With PET-OMAD-S (machine-learned potential), we obtain for Ca2 Ga1 Sb1 [Amm2] a compression modulus of 41 GPa. Calculations on Al5 Ga1 N6 [Cm] with PBE yield a cell parameter a of 11.49 Å, a cell parameter along the b axis of 3.143 Å, a c-axis length of 7.432 Å, a mass density of 3.692 g cm⁻³, an average nearest-neighbor distance of 1.905 Å and an average bond length from Ga to its 4 closest atoms of 1.958 Å. Calculations on As2 Hf2 Mn1 [Cm] with LDA (remark: doubtful: it includes the strain energy of another functional's geometry) yield an energy of mixing ΔE_mix (reference states: Mn₃As₂ and Hf₃As₂, both in space group C2/m) of -74.01 meV per atom. With PBE0@PBE, we obtain for the point defect Sb_Zn in ordered Mg₀.₅Zn₀.₅F₂ [P4̄2₁m] (1 in 4) a calculated largest spacing between adjacent energy levels near the Fermi level of 3.669 eV, a calculated E_LUMO − E_HOMO of 2.221 eV, a net spin magnetization integrated over the cell of 1 μB and a highest spin moment of any atom of 0.326 μB. With GLLB-SC, we obtain for Ge2 Se2 Sn1 Te1 [P3m1] a calculated smallest valence-to-conduction band gap at the same k-point of 0.761 eV. Experimentally, ZnO (P63mc) has an ionisation energy of 7.82 eV (photothreshold). With HSE06@PBE, we obtain for the (100) BCT-ZnO surface (8.3 Å film) a valence band maximum below the vacuum level of 7.16 eV. Calculations on the (010) ordered AlP₀.₅Sb₀.₅ surface [Cm] (8.3 Å film) with LDA yield a calculated band gap Eg of 0.99 eV. With PBE, we obtain for the point defect Sn_In in ordered InGa₀.₅Al₀.₅O₃ [P6̄m2] (1 in 6) a cell parameter a of 3.331 Å, a c-axis length of 12.26 Å, a mean distance between the dopant and its 6 nearest neighbours of 2.140 Å and a relative change in mean atomic volume of 1.268 %. Calculations on Nb₂SC MAX phase [P6₃/mmc] with PBE yield a density of states within about 0.2 eV of the Fermi energy of 0.404 states/eV per atom. With PBEsol, we obtain for Ca3 La5 Sr6 [Pm] a volume of 42.0 Å³ per atom. With PBE, we obtain for the point defect As_Ge (site 1 of 4) in ordered W₀.₆Mo₀.₄Ge₀.₈Si₁.₂ [I4mm] (12.5% As) a cell parameter a of 3.273 Å, a c-axis length of 40.33 Å, a mean distance between the dopant and its 10 nearest neighbours of 2.742 Å and a relative change in mean atomic volume of 0.309 %. With PET-OMAD-S (machine-learned potential), we obtain for ordered PbS₀.₂₅Se₀.₂₅Te₀.₅ [C2/m] (remark: without LO-TO splitting) a highest-frequency Γ mode without LO–TO splitting of 162 cm⁻¹. When C1 Li1 (Immm) is measured, a = 3.656, b = 4.834, c = 5.442 Å (single crystal, powder X-ray diffraction, on the paper's own axes). With PBE, we obtain for C1 Li1 [Immm] a cell parameter a of 3.627 Å, a cell parameter along the b axis of 4.829 Å and a c-axis length of 5.366 Å. Calculations on the (100) surface of Ge2Si3 [C2/m] (11.4 Å film, hydrogen-capped) with PBE yield an electron affinity of 3.63 eV. Calculations on a neutral Se vacancy (next to 1 Mo and 2 W) in WMoSe4 [Pmma] (24-atom cell) with rVV10 yield an avg. 1NN radial relaxation around the defect (+ outward, − inward) of -0.073 Å and a displacement d_max of the most displaced host atom of 0.086 Å. With PBE+D3(BJ), we obtain for the (110) tetragonal SiS₂ surface [I4̄2d] (10.0 Å film) (remark: doubtful: it includes the strain energy of another functional's geometry) a surface energy γ of 0.75 J m-2. With LDA, we obtain for a two-dimensional (2D) nanosheet of Nb1 Te4 W1 [Cm] (2 layers) a cleaving energy of 0.41 J m-2. With PBE, we obtain for Al2 Ga3 In1 P6 [Pmm2] a calculated largest spacing between adjacent energy levels near the Fermi level of 1.414 eV and a calculated E_LUMO − E_HOMO of 1.414 eV. Calculations on Ba2ZrTiO6 [P4/mmm] with HSEsol (remark: doubtful: it includes the strain energy of another functional's geometry) yield an energy of mixing ΔE_mix (reference states: BaTiO₃ and BaZrO₃, both in space group Pm3̄m) of 8.423 meV per atom. With AM05, we obtain for the (101̄0) 2H-Si₀.₅Ge₀.₅ surface (10.1 Å film, hydrogen-capped) a valence band maximum below the vacuum level of 4.27 eV. With PBEsol, we obtain for the (110) surface of Ti4AgCu [P4/mmm] (8.2 Å film) an average nearest-neighbor distance of 2.650 Å, a height difference between the highest and lowest nuclei in the film of 6.028 Å and a shortest interatomic distance d_min of 2.538 Å. Calculations on the point defect V_As× in Al3 As1 P2 [P3m1] (24-atom cell, from the pure elements) with PBEsol (remark: doubtful: it includes the strain energy of another functional's geometry) yield a defect formation energy of 3.52 eV. With r²SCAN+D4, we obtain for a (112̄0) surface slab of B2 N1 P1 (about 7 Å thick (on the ordered crystal's own axes)) a calculated smallest valence-to-conduction band gap at the same k-point of 1.119 eV. Measurements on MnGeO3 (R-3) find an ordered moment of 4.6 μB (for Mn, 4.2 K, time-of-flight neutron powder diffraction). Calculations on ilmenite-type MnGeO₃ with r2SCAN yield a highest spin moment of any atom of 4.507 μB. With PBE, we obtain for Ge1 N2 O1 Si1 [P2₁] a cell parameter a of 5.426 Å, a cell parameter along the b axis of 5.040 Å, a c-axis length of 5.442 Å, a mass density of 3.616 g cm⁻³, an average nearest-neighbor distance of 1.716 Å and a conventional unit cell angle β of 116.7 deg. In the lab, bulk CuBiS2 (Pnma) shows a band gap of 1.65 eV. With PBEsol, we obtain for the (100) emplectite CuBiS₂ surface (12.3 Å film) a calculated band gap Eg of 0.34 eV. Calculations on the (100) surface of HfO2 [P42/nmc] (12.4 Å film) with PBEsol yield an average nearest-neighbor distance of 2.038 Å, a height difference between the highest and lowest nuclei in the film of 10.98 Å and a shortest interatomic distance d_min of 2.003 Å. Calculations on N3 Ta1 W2 [P6̄m2] with PBEsol yield a density of states within about 0.4 eV of the Fermi energy of 0.383 states/eV per atom. Calculations on a neutral Ge vacancy (site 8 of 13) in SnGe13Si2 [P3m1] (64-atom cell, from the pure elements) with r2SCAN (remark: doubtful: it includes the strain energy of another functional's geometry) yield a defect formation energy of 1.78 eV. With PBEsol, we obtain for Hf1 N3 Ti2 [P2/m] a volume of 10.1 Å³ per atom. In experiments on TiO2 (phase not stated), the electron affinity is 4.1 eV (from conduction band minimum versus vacuum). With LDA, we obtain for the (001) surface of TiO2(B) [C2/m] (12.7 Å film) an electron affinity of 4.90 eV. Experiment gives Mg1 Te1 (β, wurtzite, P63mc) a static permittivity of 6.1. With PBE, we obtain for Mg1 Te1 [F4̄3m] a total (electronic + ionic) dielectric constant of 8.0.